DFT results

r2SCAN gives Hg2Ag4Ge2Se3S5 (P1, no. 1) (spin-restricted) an average volume per atom of 24.3 Å³ per atom.

r2SCAN+rVV10 predicts that Pr8O7Br8 (P-4m2, no. 115) has an average volume per atom of 21.4 Å³ per atom.

r2SCAN predicts that TiTaC2 (I41/amd) has an average volume per atom of 10.6 Å³ per atom.

r2SCAN gives V2TiC2 (Immm, no. 71) an average volume per atom of 11.1 Å³ per atom.

r2SCAN gives BAsO4 (C2221, no. 20) an average volume per atom of 11.1 Å³ per atom. In experiments on BAsO4 (P3121), the volume is 10.25 Å³/atom (diffraction).

r2SCAN+rVV10 predicts that La5Re2Si2Sb2O3Br (P4/nmm) has an average volume per atom of 21.7 Å³ per atom.

r2SCAN gives BiBa2NaSe (P63/mmc, no. 194) an average volume per atom of 36.6 Å³ per atom.

r2SCAN+U predicts that MoAg2O5 (P-1, no. 2) has an average volume per atom of 14.2 Å³ per atom.